When magnesium-doped GaSb with a dopant concentration of 10^19 cm⁻³, annealed at 450 °C after growth at 690 °C, an anion share of 0.5 and a hydrogen partial pressure of 10^−1 bar is calculated with our DFT code (r2SCAN), the log10 of the hole concentration in cm⁻³ is 19.13, the log10 of the number of compensating elementary charges per cm³ is 12.55, the common logarithm of the solubility per cubic centimeter is 19.97 and the chemical potential excess over saturation is -0.331 eV.

When AgMgF4 [P2/m] is calculated with r2SCAN, the crystallographic density D_x is 4.39 g/cm3, the formation energy ΔE_cp relative to the most competing phases is 93 meV per atom and the atomisation energy per atom is 3.84 eV atom⁻¹.

When alpha-AgGaO2 is calculated with r2SCAN+rVV10, the formation energy per atom is -1.47 eV atom⁻¹.

When the (100) surface of YNi4In [F-43m] (another cut, no spin) is calculated with r2SCAN+rVV10, the surface formation energy is 2.13 J/m².

We ran r2SCAN+rVV10 on Tl2ZrB6O12 [R-3] and found that its formation energy per atom is -2.55 eV atom⁻¹.

We ran r2SCAN on Nb2AlGeSb2 [Amm2] and found that its crystallographic density D_x is 6.92 g/cm3, its formation energy ΔE_cp relative to the most competing phases is 202 meV per atom, its atomisation energy per atom is 4.43 eV atom⁻¹ and its N(E_F) is 0.35 per eV per atom.

When an Er3Pt4(3-2-12) slab [R-3] is calculated with r2SCAN, the work function is 3.70 eV.

We ran r2SCAN on a W2CO2(10-10) slab [P-6m2] and found that its surface formation energy is 2.96 J/m².

We ran VASP (PBE+U) on the Au(100)/MgO/NiO heterostructure at a strain of +1.5% and found that its electronic work function φ is 4.31 eV, its ΔE_ordering is 41.3 meV and its ideal work of separation is 0.383 J/m².

We ran r2SCAN on Ti2Sn [P63/mmc] and found that its cell volume per atom is 18.2 A^3/atom. Experiment gives it a volume of 17.81 Å³/atom (diffraction).

We ran PBE on LiMgHf2Ge2 [P-4m2] and found that its magnetization M is 0.00 μ_B/atom.

When Hf in Rh at 780 °C is calculated with PBEsol barriers and modes in the five-frequency model, the log₁₀ solute diffusivity (cm²/s) is -20.01.

When a PaC(001) slab [P4/mmm] is calculated with r2SCAN+rVV10, the work function is 2.38 eV.

When IrSn2 (C1) (Sn richness: 0) is calculated with our DFT code (PBE, five facets), the average surface energy γ_avg is 0.735 J/m², the dominant facet fraction is 74.6 % and the mean work function is 4.38 eV.

When Ag(100)|NiO|ZnO at −0.5% strain is calculated with our DFT code (PBE), the electronic work function φ is 3.99 eV, the ΔE_ordering is 144 meV, the film stress is 0.285 N/m and the ideal work of separation is 0.844 J/m².

We ran r2SCAN on a LaCuGe(10-11) slab [P-6m2] and found that its non-dissociative CH4 adsorption energy with the r2SCAN functional is -0.18 eV.

We ran RPBE on a PdAuSn2(10-10) slab [P-3m1] (remark: on (10−10), nearest to Pd) and found that its RPBE energy of CH4 fragments coadsorbed on neighboring sites is 2.12 eV.

We ran PBE on an AlB2-type YB2(20-21) slab and found that its surface formation energy is 1.99 J/m².

We ran r2SCAN (on a learned potential's structures, which DFT didn't relax again where its forces were small, with any size correction from that potential's own relaxations) on CaY2O4 [Fd-3m] (ion: Ca, by: vacancy, directions: 1) and found that its activation energy for calcium vacancy hopping is 0.37 eV.

We ran r2SCAN on ilmenite TiSnO3 and found that its formation energy per atom is -2.55 eV atom⁻¹.

We ran r2SCAN on NdFeSi [P4/nmm] (remark: 4f moments left out) and found that its largest atomic magnetic moment is 2.43 μ_B, its μ_0M_s is 0.00 T, its absolute spin polarisation at the Fermi level is 0.0 % and its energy by which FM order is favored over the best competing order is -125 meV per magnetic atom. Experimentally, it has a saturation moment per atom of 0.467 μB (PbFCl type).

We ran VASP (PBEsol with hybrid band edges) on a crystal of GaSb grown at anion share 0.9 and a temperature of 695 °C, with zinc doping of 10^19.8 per cm³ and found that its log10 of the hole concentration in cm⁻³ is 19.80, its acceptor level above the valence band maximum is 0.0107 eV and its chemical potential excess over saturation is -0.381 eV.

We ran r2SCAN on YAlGe [Cmcm] and found that its cell volume per atom is 20.3 A^3/atom. Experiment gives YAlGe (Cmcm) a volume of 20.31 Å³/atom (diffraction).

We ran PBEsol on Ca2AsBr [I41/amd] and found that its crystallographic density D_x is 3.64 g/cm3.